Simulation summary

We ran DFT-PBEsol on Ti₄GeSi₇ (C2, No. 5) (uniaxially strained by +1% along [001]) and found that its atomic volume is 14 Å³/atom.
We ran PBE+D3(BJ) on PbGe₃ (P3m1, No. 156) and found that its atomic volume is 28 Å³/atom.
When chalcopyrite CdSiAs2 (I-42d) (+1.5% biaxial strain in the (001) plane) is calculated with DFT-PBE, the atomic volume is 25 Å³/atom.
We ran PET-OMAD-S (machine-learned potential) on PbSi₆C₄Ge₃ (R3m, No. 160) and found that its atomic volume is 15 Å³/atom.
We ran DFT-PBEsol on InBN₂ (P3m1, No. 156) and found that its atomic volume is 10 Å³/atom.
When In₂V₂O₃S₃ (C2, No. 5) (-0.8% isotropic strain within the (001) plane) is calculated with CHGNet 0.3.0 (machine-learned potential), the atomic volume is 18 Å³/atom.
We ran DFT-r2SCAN on Ba₃In₂O₅F₂ (I4/mmm, No. 139) and found that its atomic volume is 17 Å³/atom.
We ran PET-MAD-S 1.6 (machine-learned potential) on 21R-silicon carbide (R3m, No. 160) (-2% isotropic strain within the (0001) plane) and found that its atomic volume is 10 Å³/atom. In the lab, unstrained SiC (P3m1) shows a volume of 10.34 Å³/atom (diffraction).
When SrMnCoAs2 (I-4m2) (-0.8% biaxial strain in the (001) plane) is calculated with MACE-MPA-0 (machine-learned potential), the atomic volume is 19 Å³/atom.
We ran PBE+D3(BJ) on HfSeTe (P3m1, No. 156) and found that its atomic volume is 26 Å³/atom.
We ran DFT-PBEsol on InN (P-6m2) and found that its atomic volume is 13 Å³/atom. When InN (P63mc) is measured, the volume is 15.39 Å³/atom (diffraction).
When In₂AlP₂As (P3m1, No. 156) (pressure: 3 GPa) is calculated with DFT-r2SCAN, the atomic volume is 24 Å³/atom.